## Ni3Au (R-3m)
DFT-r2SCAN results
magnetization M: 0.5 μB/atom
measured: Ni0.75Au0.25 (alloy, Fm-3m): saturation moment per atom = 0.32 μB (quenched solid solution, from saturation magnetisation extrapolated to 0 K)

## CoNiGeSi (Pmc21, orthorhombic), -1.5% strain applied along the [100] axis
PET-MAD-S 1.6 (machine-learned potential) results
strain energy Es: 0.852 meV per atom
tension-positive uniaxial stress: -1.425 GPa

## vacancy-ordered double perovskite Rb2SnBr6 (Fm-3m)
r2SCAN+D3(BJ) results
theoretical band gap Eg: 1.7 eV

## GaIn4P4As (R3m)
DFT-PBEsol results
remark: without LO-TO splitting
highest-frequency Γ mode without LO–TO splitting: 352 cm-1

## Na2ClBr (R-3m), +2% biaxial strain in the (10-10) plane
PBE+D3(BJ) results
V/N: 24 A^3/atom

## SbI2 (I4/mmm, tetragonal)
PBE+D3 results
V/N: 34 A^3/atom

## InLiO (P4/mmm, tetragonal), P = 5 GPa
DFT-PBEsol results
V/N: 12 A^3/atom

## TiSiO4 (F-43m, cubic)
DFT-PBEsol results
lowest optical phonon frequency at Γ (imaginary shown as negative): 18.73 cm-1
orientationally averaged electronic relative permittivity εr,∞: 2.597

## MoCo (P-6m2, hexagonal)
DFT-PBE results
average DOS within approximately ±0.2 eV of the Fermi level: 1.071 states/eV per atom
mean Fermi velocity ⟨vF⟩: 3.723 10⁵ m/s
spin polarization P close to the Fermi level: -17.15 %
maximum site-projected spin moment: 0.757 μB

## LiVO2 (P4/mmm, tetragonal)
LAK results
remark: not the ground state
magnetization M: 0.5 μB/atom

## beta-Si3N4
non-SCC DFTB (tight binding) results
relative energy E_rel (reference: I-43d structure): -18.68 meV per atom

## Cu6SeS5 (Cm, monoclinic)
DFT-PBEsol results
ΔEf: -0.2 eV/atom

## Si4Ge2CSn (P3m1, trigonal), P3m1 atomic arrangement with 23% mixed pairs
DFT-PBE results
relative energy vs. the P3m1 ordering with 31% heteroatomic pairs: -205.0 meV per atom

## GaAl7P8 (Pm, monoclinic), +2% strain along the [010] axis, no transverse cell relaxation
DFT-PBEsol results
low-frequency dielectric constant: 11

## Sr4In2PN (Amm2), -1% uniaxial strain along [100]
DFT-r2SCAN results
remark: doubtful: the average over energy may be far from the value at the Fermi level itself, and can even change the other way
average DOS within approximately ±0.2 eV of the Fermi level: 0.456 states/eV per atom

## HgSO4 (Pmn21, orthorhombic)
DFT-PBEsol results
V/N: 13 A^3/atom
measured: volume = 12.59 Å³/atom (diffraction)

## Ga2NI (P3m1, trigonal)
DFT-r2SCAN results
remark: doubtful: it includes the strain energy of another functional's geometry
ΔEf: 0.1 eV/atom

## trigonal Te (P3121, trigonal), (0001) in-plane biaxial strain of -1%
PBE+D3+SOC results
strain energy Es: 1.090 meV per atom
average in-plane normal stress (+ tensile, − compressive): -0.508 GPa

## rock-salt YSe, (001) in-plane biaxial strain of -2.4%
DFT-r2SCAN results
average DOS within approximately ±0.2 eV of the Fermi level: 0.461 states/eV per atom
mean Fermi velocity ⟨vF⟩: 8.824 10⁵ m/s
strain energy Es: 21.03 meV per atom
average in-plane normal stress (+ tensile, − compressive): -6.278 GPa

## CoCu2 (Fm-3m, cubic)
DFT-PBEsol results
V/N: 13 A^3/atom

## Si5Ge3 (P-43m, cubic), P = 0.5 GPa
DFT-PBEsol results
V/N: 21 A^3/atom

## Ta2W2Mo3 (C2/m, monoclinic)
EAM (force field) results
lowest optical phonon frequency at Γ (imaginary shown as negative): 80.39 cm-1

## Sb4Se3SI4 (Pm, monoclinic), +2% strain along the [100] axis, no transverse cell relaxation
PBE+D3(BJ) results
mean nearest-neighbour (NN) spacing: 2.790 angstrom
smallest first-neighbour distance of selenium: 2.639 angstrom
maximum first-shell Se–neighbour separation r_max: 2.807 angstrom

## PbSi5N8 (Pm, monoclinic)
DFT-PBE results
V/N: 12 A^3/atom

## Ge5Si (P-62m, hexagonal)
MACE-MPA-0 (machine-learned potential) results
V/N: 23 A^3/atom

## Hg3Zn3SeTe5 (P3m1, trigonal)
MACE-MPA-0+D3(BJ) (machine-learned potential) results
isotropic shear modulus μ (Hill approximation): 14.99 GPa
Hill Young's modulus EH: 40.63 GPa
elastic modulus C11: 67.17 GPa
elastic modulus C12: 40.85 GPa
elastic modulus C13: 30.33 GPa
elastic modulus C33: 83.14 GPa

## sinoite (Si2N2O), +2% strain along the [100] axis, no transverse cell relaxation
SCAN results
reciprocal of the direction-averaged inverse hole effective mass: 1.984 m0

## ScInO3 (C2/m, monoclinic)
DFT-PBEsol results
electron effective mass: 0.41 m0

## Ba2HfPbO6 (P4/mmm, tetragonal), +2.4% strain along the [001] axis, no transverse cell relaxation
RPBE results
theoretical smallest direct gap: 0.578 eV

## ZnSnO3 (R3c), +3% biaxial strain in the (0001) plane
DFT (LDA) results
remark: doubtful
orientationally averaged electronic relative permittivity εr,∞: 5.679
static refractive index n(0) averaged over directions: 2.383

## ZrTa4C5 (R-3m, rhombohedral)
rSCAN results
average DOS within approximately ±0.2 eV of the Fermi level: 0.268 states/eV per atom

## NbW2 (Fmmm, orthorhombic)
DFT-PBE results
cell length a: 3.209 angstrom
unit-cell edge length b: 4.551 angstrom
lattice parameter c: 13.70 angstrom
crystallographic density Dx: 15.29 g/cm^3
mean nearest-neighbour (NN) spacing: 2.750 angstrom
smallest first-neighbour distance of niobium: 2.784 angstrom